Calculated properties

When the cesium lutetium bromide Cs3LuBr6 (space group R-3) is calculated with r2SCAN0, the magnetic moment is 0.00 μB/atom.
We ran DFT-r2SCAN on Li5Pd2 intermetallic (space group Ibam) and found that its magnetic moment is 0.00 μB/atom.
We ran DFT-PBE on the silver vanadium oxide AgV3O7 (space group C2) and found that its magnetic moment is 0.18 μB/atom.
When As4S4·2H2O (space group P1) is calculated with r2SCAN+D4, the magnetic moment is 0.00 μB/atom.
When Li5Te2Br (space group Imm2) is calculated with HSEsol, the magnetic moment is 0.00 μB/atom.
When HoIO6Rb2 (space group Fm-3m) is calculated with DFT-PBE (remark: 4f moments left out), the magnetic moment is 0.00 μB/atom.
We ran r2SCAN+rVV10 on the zirconium titanium sulfide ZrTi2S6 (space group C2/m) and found that its magnetic moment is 0.00 μB/atom.
When BLi4Si (space group R-3m) is calculated with DFT-PBE, the magnetic moment is 0.00 μB/atom.
We ran HSEsol on the silver aluminum sulfide AgAlS2 (space group R-3m) and found that its magnetic moment is 0.00 μB/atom.
When Eu2I2O (space group P-3m1) is calculated with r2SCAN+rVV10, the magnetic moment is 2.80 μB/atom.
We ran DFT-PBE on Fe2NiGa intermetallic (space group P42/mmc) and found that its magnetic moment is 1.19 μB/atom. Measurements on Fe2NiGa (inverse Heusler, Hg2CuTi type, F-43m) find a saturation moment per atom of 1.222 μB (SQUID magnetometry).
We ran r2SCAN+rVV10 on the lead fluoride PbF3 (space group R-3m) and found that its magnetic moment is 0.00 μB/atom.